{"formula": "wurtzstannite ZnCu2GeS4", "case": "[010] axis strained uniaxially by +0.8%", "xc": "HSE", "calculated band gap [eV]": 1.84, "experiment": "unstrained ZnCu2GeS4 (wurtz-stannite, Pmn21): band gap = 2.25 eV (direct)"}
{"formula": "GaAlTe3", "sg": "Pmm2", "xc": "PET-OMAD-S (machine-learned potential)", "Hill shear modulus [GPa]": 19.14, "Hill-averaged Young's modulus [GPa]": 46.43, "Voigt-Reuss-Hill Poisson ratio ν_VRH": 0.213, "polycrystalline longitudinal sound velocity [km s⁻¹]": 3.182, "aggregate shear-wave velocity V_S [km s⁻¹]": 1.921, "θ_D from the mean sound velocity [K]": 201.9}
{"formula": "As2Te3", "sg": "R-3c", "xc": "r²SCAN", "atomic volume [Å³ per atom]": 30.5, "experiment": "As2Te3 (C2/m): volume = 28.47 Å³/atom (diffraction)"}
{"formula": "GaCo2YCa", "sg": "Imm2", "xc": "MACE-MPA-0 (machine-learned potential)", "atomic volume [Å³ per atom]": 18.7}